First-principles data

[PBE] TiNi2AuZn2 in P4mm, #99, biaxially strained by -2.4% in the (100) plane: DOS within ~0.2 eV of EF = 0.708 states/eV per atom, mean in-plane stress σ∥ (positive = tensile) = -1.000 GPa
[PBEsol] NaCu4S3 in P4/mmm, #123: DOS within ~0.2 eV of EF = 0.395 states/eV per atom
[HSE06] PbGeBr6 in P312, #149: calculated bandgap = 1.94 eV
[PBE] lithium iodide in Fm-3m, #225 (remark: without LO-TO splitting): highest Γ-point phonon frequency = 124 1/cm; vs experiment: LiI (Fm-3m): highest zone-centre phonon 144 cm⁻¹ (film, far-infrared transmission)
[PBE] CdZnS2 in P3m1, +4.5% biaxial strain in the (0001) plane: CBM effective mass = 0.13 m_0
[PBE] niobium monoarsenide in I41md, #109 (remark: without LO-TO splitting): highest Γ-point phonon frequency = 257 1/cm; vs experiment: highest zone-centre phonon 268.2 cm⁻¹ (non-centrosymmetric body-centred tetragonal (NbAs type), single crystal, 300 K, polarized micro-Raman)
[PBE] IrRh2Co9 in P-62m, #189, biaxially strained by +2.25% in the (0001) plane: calculated bandgap = 0.00 eV
[PET-OMAD-S (machine-learned potential)] ordered Ga0.5Al0.5As0.5Sb0.5 in P3m1, #156, ε_[0001] = +1.6%, uniaxial: mean atomic volume = 25.9 A^3/atom
[r2SCAN+rVV10] ThZn2 in P6/mmm, #191, lattice parameters set to ThNi2 values (remark: doubtful): average vF = 3.726 10⁵ m/s
[vdW-DF-C09] ordered Mg0.5Zn0.5O in P3m1, #156 (remark: doubtful: it includes the strain energy of another functional's geometry): formation energy from the elements = -2.24 eV per atom
[SevenNet-0+D3(BJ) (machine-learned potential)] Pb2In2O5 in Ima2, #46 (remark: without LO-TO splitting): highest Γ-point phonon frequency = 601 1/cm
[LDA] aluminum orthoniobate in Cmmm, #65, ε_[001] = +3%, uniaxial: calculated direct band gap = 1.534 eV
[LDA] GaS, sheet: mean in-plane stiffness (2D Young's modulus) = 86.61 N/m
[LDA] Rh in Fm-3m: elastic tensor component C44 = 222.9 GPa, isotropic Poisson ratio (VRH) = 0.263, longitudinal sound speed in the polycrystalline material = 6.615 km s⁻¹, transverse wave speed cT in a polycrystalline solid = 3.752 km s⁻¹, ΘD (elastic) = 524.2 K; vs experiment: C44 184 GPa (single crystal), Poisson's ratio 0.26 (fcc, 298 K, annealed), longitudinal speed of sound 6194 m/s, or 6.194 km/s (fcc), transverse speed of sound 3470 m/s, Debye temperature 480 K (low-temperature value)
[r2SCAN+D3(BJ)] Zr2As3PS12 in Pm, #6, under +1.5% shear between [001] and [010]: lowest zone-center optical phonon frequency (negative if imaginary) = 51.14 1/cm, ⟨ε∞⟩ = 6.275, mean long-wavelength refractive index = 2.505
[PBEsol] 15R-ZnS in R3m: mean atomic volume = 19.2 A^3/atom; vs experiment: volume 19.85 Å³/atom (15-layer polytype, diffraction)
[HSE06] Ca2Sc2CAs2 in P-6m2, #187: calculated bandgap = 0.16 eV
[PET-MAD-S 1.6 (machine-learned potential)] CdAg4Sb2 in R-3m: formation energy from the elements = 0.07 eV per atom
[PBE] cubic CaTiO3 in Pm-3m: isotropic Poisson ratio (VRH) = 0.253, longitudinal sound speed in the polycrystalline material = 9.031 km s⁻¹, transverse wave speed cT in a polycrystalline solid = 5.190 km s⁻¹, ΘD (elastic) = 755.9 K; vs experiment: CaTiO3 (Pnma): Debye temperature 750 K (calorimetric, from low-temperature heat capacity); CaTiO3 (orthorhombic, Pnma): transverse speed of sound 5.07 km/s (polycrystal); CaTiO3 (perovskite, Pnma): Poisson's ratio 0.25, longitudinal speed of sound 8.84 km/s (isotropic aggregate)
[PBE] gallium monophosphide in R-3m, #166: mean atomic volume = 21.0 A^3/atom; vs experiment: GaP (F-43m): volume 20.24 Å³/atom (diffraction)
[r2SCAN] rhodium monogermanide in F-43m, #216: calculated bandgap = 0.00 eV; vs experiment: RhGe (P213): band gap 0 eV (a metal, no gap)
[PBE] FeNiB in Fmmm, #69, biaxially strained by -1% in the (010) plane: first-shell Ni bond distance (max.) = 2.684 Å, lattice strain Δd/d0 of the (010) planes = 0.728 %
[GFN1-xTB (tight binding)] ordered In0.5Ga0.25Al0.25P in Cm, #8, biaxially strained by -1% in the (001) plane: strain energy = 1.681 meV per atom, mean in-plane stress σ∥ (positive = tensile) = -1.127 GPa
[PBEsol] ordered Ge0.375Si0.625 in Cm, #8, ε_[100] = +2%, uniaxial: first-shell Si bond distance (max.) = 2.429 Å, average transverse strain = -0.343 %
[PET-OMAD-S+D3(BJ) (machine-learned potential)] SmSI-type hafnium chloronitride, biaxially strained by +0.8% in the (0001) plane: mean atomic volume = 16.2 A^3/atom
[LDA] ordered Ga0.5Al0.5N in P3m1, #156: calculated bandgap = 2.74 eV
[LDA] rock-salt lithium fluoride: shear modulus (VRH average) = 62.33 GPa, Young's modulus (Voigt–Reuss–Hill average) = 151.0 GPa, elastic tensor component C11 = 159.8 GPa, elastic tensor component C12 = 50.76 GPa, elastic tensor component C44 = 68.18 GPa; vs experiment: shear modulus 48.98 GPa (rock salt, 298 K, adiabatic, Hill average from single-crystal constants, ultrasonic pulse), Young's modulus 110 GPa, C11 111 GPa (rock-salt, single crystal, 293 K), C12 42.6 GPa (single crystal, 293 K, ultrasonic), C44 63 GPa (rock-salt, single crystal, 293 K)
[LDA] CaPbTi2O6 in P4mm, #99, ε_[110] = -1.2%, uniaxial: strain energy = 1.317 meV per atom, uniaxial stress (tension positive) = -2.924 GPa
[PET-OMat-S (machine-learned potential)] LiIrAl2 in Fm-3m, #225, lattice parameters set to LiIrGa2 values: shear modulus (VRH average) = 56.07 GPa, Young's modulus (Voigt–Reuss–Hill average) = 145.4 GPa, elastic tensor component C11 = 150.6 GPa, elastic tensor component C12 = 103.0 GPa, elastic tensor component C44 = 98.33 GPa, isotropic Poisson ratio (VRH) = 0.296
[PBEsol] ordered CdSe0.5Te0.5 in R3m, #160, biaxially strained by -2.4% in the (0001) plane: mean in-plane stress σ∥ (positive = tensile) = -1.917 GPa
[mBJ] CaZn3S4 in Amm2: CBM effective mass = 0.33 m_0
[GFN1-xTB (tight binding)] zinc-blende indium monophosphide in F-43m, #216, +1% biaxial strain in (001), no Poisson relaxation: strain energy = 2.381 meV per atom, mean in-plane stress σ∥ (positive = tensile) = 1.394 GPa